Formula & Space group & Functional & Result & lab value \\
\hline
BaB$_{6}$ & Pm$\bar{3}$m & optB86b-vdW & lattice constant a 4.260 Å & a = 4.269 Å (simple cubic CsCl structure) \\
Cu3N & Pm-3m & optB86b-vdW & lattice constant a 3.803 Å & a = 3.807 Å (ReO3 type) \\
holmium orthoferrite (HoFeO$_{3}$) & - & r2SCANh & lattice constant a 5.571 Å; lattice parameter b 7.563 Å; c-axis length 5.232 Å & a = 5.582, b = 7.585, c = 5.268 Å (orthorhombic perovskite, 7 K, Pnma setting, powder X-ray diffraction, on the paper's own axes) \\
CoNb2O6 & Pbcn & GGA-PBE & lattice constant a 14.206 Å; lattice parameter b 5.777 Å; c-axis length 5.058 Å & a = 14.134, b = 5.702, c = 5.038 Å (orthorhombic columbite, 2.5 K, Pbcn setting, diffraction, on the paper's own axes) \\
orthorhombic PtSi & Pnma & revTPSS & lattice constant a 5.575 Å; lattice parameter b 3.587 Å; c-axis length 5.923 Å & a = 5.577 Å (diffraction, on the paper's own axes) \\
wurtzite InN & P63mc & HSEsol & lattice constant a 3.511 Å; c-axis length 5.658 Å & a = 3.54, c = 5.7 Å \\
beta-LiGaO$_{2}$ & - & r²SCAN & lattice constant a 5.399 Å; c-axis length 5.013 Å & a = 5.406, b = 6.38, c = 5.013 Å (beta, orthorhombic, Pna2_1 setting, X-ray powder diffraction, on the paper's own axes) \\
bcc Na & - & HSE & lattice constant a 4.224 Å & a = 4.291 Å (bcc) \\
Th$_{7}$Rh$_{3}$ & P6$_{3}$mc & HSE06+D3 & lattice constant a 9.777 Å; c-axis length 6.169 Å & a = 10.031, c = 6.287 Å (D102) \\
B2 CsAu & - & revPBE & lattice constant a 4.557 Å & a = 4.263 Å (CsCl type) \\
CaFe$_{4}$Sb$_{12}$ & Im$\bar{3}$ & HSE & lattice constant a 9.270 Å & a = 9.162 Å (filled skutterudite) \\
Pt$_{2}$Si & I4/mmm & r2SCAN-L & lattice constant a 3.965 Å; c-axis length 6.019 Å & a = 3.933, c = 5.91 Å (tetragonal) \\